At the GGA-PBE level, BaRuGe (barium ruthenium germanide) in P4/nmm shows a density of 6.15 g/cm³, an energy above competing phases of -14 meV/atom, a cohesive energy of 4.56 eV/atom and a states at Fermi level of 0.42 per eV per atom.

According to r2SCAN+rVV10, HfSn₂S₆ (hafnium tin sulfide) in P3̄1m has a volume of 23 Å³ per atom.

At the r2SCAN+rVV10 level, CsSbF₆ in R3̄ shows a volume of 17 Å³ per atom. Experiment gives it a volume of 18.62 Å³/atom (diffraction).

At the r2SCAN meta-GGA level, Si: the Si(001) surface with 6 F added, structure 2e3b1e shows an energy from the start of -0.56 eV.